Calculated properties

compound, space group, functional, remark, highest phonon wavenumber at q = 0 (without LO–TO splitting) [cm⁻¹], measured
Sc₅TeSe₄, Immm, r²SCAN, has imaginary modes; without LO-TO splitting, 285, -
Ba₂Se₃, C2/m, r2SCAN+rVV10, without LO-TO splitting, 156, -
CuAuGa₂S₄, I4̄, r²SCAN, without LO-TO splitting, 365, -
CuZnCr₄S₈, F4̄3m, r²SCAN, without LO-TO splitting, 388, -
KCuO₂, Cmcm, r²SCAN, without LO-TO splitting, 686, -
AgCuAl₂S₄, I4̄2m, r²SCAN, without LO-TO splitting, 454, -
KMnGa2(PO4)3·2H2O, C2/c, r2SCAN+U, without LO-TO splitting, 3530, -
alpha-SnTe, -, r2SCAN+rVV10, without LO-TO splitting, 62, "SnTe (rock salt, Fm-3m): zone-centre TO phonon 3.2 meV (4 K)"
Ba2HoTaO6, Fm-3m, r²SCAN, has imaginary modes; without LO-TO splitting, 830, -
Au₂B₂SeS₃, C2, r²SCAN, has imaginary modes; without LO-TO splitting, 644, -
Zn₃MnFe₈O₁₆, P4̄m2, r2SCAN+U, without LO-TO splitting, 657, -
CsCoF₃, C2/m, r2SCAN+U, without LO-TO splitting, 470, -
BaCuInSe3, Cmcm, r2SCAN+rVV10, without LO-TO splitting, 187, -
Sr2InSbO6, C2/m, r²SCAN, has imaginary modes; without LO-TO splitting, 754, -
Ba₃SrMo₄O₁₆, P1, r²SCAN, without LO-TO splitting, 911, "Ba3SrMo4O16 (alloy, I41/a): highest zone-centre phonon 892 cm⁻¹ (FT-Raman)"
YPO4, P21/c, r²SCAN, without LO-TO splitting, 1109, YPO4 (I41/amd): highest zone-centre phonon 1058 cm⁻¹ (Raman)
Na2Ca(SO4)2, C2/c, r²SCAN, without LO-TO splitting, 1165, -
Sn₆SiO₈, F4̄3m, r²SCAN, has imaginary modes; without LO-TO splitting, 832, -
Cs₃P₆N₁₁, P4₁32, r²SCAN, without LO-TO splitting, 1239, -
K2BeF4, Pnma, r²SCAN, without LO-TO splitting, 876, -
KCaBe₂(BO₃)₂F, P3̄1c, r²SCAN, without LO-TO splitting, 1270, -
TlHg₅Cl₁₁, C2/m, r2SCAN+rVV10, without LO-TO splitting, 354, -
Na3WF7, Cm, r2SCAN+U, has imaginary modes; without LO-TO splitting, 574, -
Cs₂Ge₂S₅, C2/c, r2SCAN+rVV10, without LO-TO splitting, 472, -
clerite (MnSb₂S₄), -, r²SCAN, without LO-TO splitting, 350, -
ZnBeTe₂, Pna2₁, r2SCAN+rVV10, without LO-TO splitting, 465, -
LaNb₃O₉, C2/m, r²SCAN, has imaginary modes; without LO-TO splitting, 948, -
Co₂Al₅, P6₃/mmc, r²SCAN, without LO-TO splitting, 469, -
DyCo2Ge2, I4/mmm, r²SCAN, without LO-TO splitting, 298, -
Sr₅Al₉, R3̄m, r²SCAN, without LO-TO splitting, 329, -
AuRh(SO₄)₂, C2/m, r²SCAN, has imaginary modes; without LO-TO splitting, 1227, -
RhSbS, P213, r²SCAN, without LO-TO splitting, 345, -